First-principles data

1. rhombohedral TlPd2Te3 in No. 166: r2SCAN+rVV10 volume per atom 27.5 Å³/atom
2. rhombohedral LaOF in R-3m: r2SCAN+rVV10 volume per atom 15.8 Å³/atom; vs expt.: volume 15.96 Å³/atom (diffraction)
3. orthorhombic BaNiGe2 in No. 63: r2SCAN meta-GGA volume per atom 21.8 Å³/atom
4. rhombohedral TlBiO3 in No. 161: r2SCAN meta-GGA volume per atom 15.6 Å³/atom